Calculated properties

According to DFT-HSE06, the (100) surface of Ta4Ga2C in Pbam (7.2 Å film) has an average DOS within approximately ±0.2 eV of the Fermi level of 0.436 states/eV per atom.
According to DFT-PBEsol, the TaVGe(010) surface in Pnma (6.8 Å film) has a surface energy per unit area of 2.81 J/m^2.
According to DFT-HSE06, the (001) surface of CsAgBr2 in P4/nmm (10.1 Å film) has a calculated direct band gap of 3.710 eV.
According to r²SCAN+rVV10, Si_{In} in Ge2BiInTe5 in P3m1 (1 in 4) has a ΔE_sub of 0.99 eV.
At the BEEF-vdW level, the CsCrVCl6(11-20) surface in P312 (12.4 Å film) shows a maximum local spin moment of 3.359 μB.
According to DFT (LDA), SrY2S3 in P-3m1 has an average DOS within approximately ±0.4 eV of the Fermi level of 0.324 states/eV per atom.
At the PBEsol+U level, P_{O} (3-fold site) in GdNbO4 in C2/c (1 in 16) shows a maximum local spin moment of 6.885 μB.
At the DFT-PBEsol level, BaCa2PSb in P4mm shows a V/N of 36.8 Å^3/atom.
According to DFT-PBEsol, the (100) surface of CaAg2SiSe4 in I222 (10.6 Å film) has an electron affinity χ of 4.32 eV.
At the optB88-vdW level, As_{Sb}^{0} (next to 4 Al) in ordered In0.25Al0.75As0.25Sb0.75 in Pm (32-atom cell, from the pure elements) (remark: doubtful: it includes the strain energy of another functional's geometry) shows a ΔE_f of -0.46 eV.
At the DFT-PBEsol level, La2CrAl3 in P63/mmc shows a C13 of 46.00 GPa, a C33 of 143.8 GPa, a C44 of 54.39 GPa, a maximum local spin moment of 2.833 μB, a Poisson's ratio (Hill) of 0.216 and a longitudinal wave speed c_L in a polycrystal of 4.989 km s⁻¹.
According to DFT-HSE06, Se substituting for I (site 4 of 4) in CsFeI4 in P21/c (1 in 16) (remark: not the ground state) has a calculated maximum gap around the Fermi energy of 0.998 eV, a calculated E_LUMO − E_HOMO of 0.998 eV, a total spin moment m_s of the cell of 19 μB and a maximum local spin moment of 3.846 μB.
At the DFT-PBEsol level, Vac_{Sb}^{0} in Pt2BiSb in P-6m2 (32-atom cell) shows an average DOS within approximately ±0.4 eV of the Fermi level of 0.487 states/eV per atom.
At the TM level, the Hf6Al2N(111) surface in Fm-3m (20.1 Å film) shows an average DOS within approximately ±0.2 eV of the Fermi level of 0.967 states/eV per atom.
At the DFT-HSE06 level, the (010) surface of MgAg2SiSSe3 in Cm (16.2 Å film) shows a mean nearest-neighbour distance of 2.344 angstrom, a vertical distance between the film's topmost and bottommost nuclei of 16.16 angstrom and a shortest nearest-neighbor distance of 2.152 angstrom.
According to DFT-PBEsol, Pt2CoNiGa2 in P-1 has a magnetization M of 0.24 μB/atom.
At the r²SCAN0 level, RbFeSe2 in C2/c shows a calculated maximum gap around the Fermi energy of 3.162 eV, a calculated E_LUMO − E_HOMO of 3.162 eV and a maximum local spin moment of 3.829 μB. Experimentally, it has an ordered moment of 2.66 μB (for Fe, moment perpendicular to chain).
At the DFT-PBEsol level, MgV2O6 in C2/m (remark: doubtful: this method may have relaxed the cell to another structure than the given one) shows a Hill shear modulus of 26.98 GPa and a VRH Young's modulus of 65.66 GPa.
According to DFT-PBEsol, a neutral O interstitial in Hf4FePt in P4/mcc (24-atom cell, from the pure elements) has a ΔE_f of -4.29 eV.
According to DFT (LDA), N_{i}^{0} in Ti2VMo5N4 in Pmm2 (24-atom cell, from the pure elements) (remark: doubtful: it includes the strain energy of another functional's geometry) has a ΔE_f of -4.17 eV.
According to DFT-HSE06, the Sc5S6(010) surface in C2/m (5.4 Å film) (remark: doubtful: it includes the strain energy of another functional's geometry) has a surface energy per unit area of 1.55 J/m^2.
At the DFT-r2SCAN level, Pb_{In} in MgIn2Ga9 in P4/mmm (1 in 8) (remark: doubtful: it relaxed to a cell whose proportions differ from the given one's by over 8%) shows a ΔE_sub of -0.53 eV.
According to DFT-r2SCAN, Sn_{Ga} in IrGa4Al in I4/mcm (1 in 16) has a ΔE_sub of 0.21 eV.
According to rVV10, Si substituting for Al (13-fold site) in Ti6Pt7Al16 in Fm-3m (1 in 16) (remark: doubtful: it includes the strain energy of another functional's geometry) has a ΔE_sub of 1.27 eV.
According to DFT-r2SCAN, Fe5SbAs3 in Imm2 has a crystal density of 7.435 g/cm³, a mean nearest-neighbour distance of 2.492 angstrom, a length of lattice vector a of 3.921 angstrom, a lattice constant b of 10.04 angstrom, a unit-cell parameter c of 7.103 angstrom and a Sb–neighbour distance averaged over the 7 closest atoms of 2.681 angstrom.
According to r²SCAN+rVV10, Fe3Co3Ni in I4mm has an average DOS within approximately ±0.2 eV of the Fermi level of 0.666 states/eV per atom, a spin polarization near the Fermi level of -58.78 % and a maximum local spin moment of 2.913 μB.
According to r²SCAN+SOC, the ZrRuRhGa(110) surface in F-43m (6.6 Å film) (remark: doubtful: it includes the strain energy of another functional's geometry) has a surface energy per unit area of 2.12 J/m^2.
According to EAM (force field), the CoCu5Al(11-20) surface in R3m (5.1 Å film) has a surface energy per unit area of 1.69 J/m^2.
According to DFT-PBEsol, Ir_{Co} (site 3 of 3) in TaCo3 in I4/mmm (1 in 24) has an average DOS within approximately ±0.4 eV of the Fermi level of 1.227 states/eV per atom.
According to DFT-HSE06, the RbNa2AuO2(001) surface in Pnnm (10.1 Å film) has a calculated direct band gap of 2.074 eV.
According to evGW0@r²SCAN, Ga_{Cu}^{0} (site 2 of 2) in ordered CuGa0.5Al0.5O2 in Pmma (32-atom cell) has a calculated maximum gap around the Fermi energy of 0.930 eV and a calculated E_LUMO − E_HOMO of 0.930 eV. Experiment gives undoped CuGa0.5Al0.5O2 (alloy, R-3m) a band gap of 2.84 eV (optical absorption).
According to DFT-HSE06, the (110) surface of Sr4RhAg2 in C2/m (8.8 Å film) has a calculated E_g of 0.00 eV.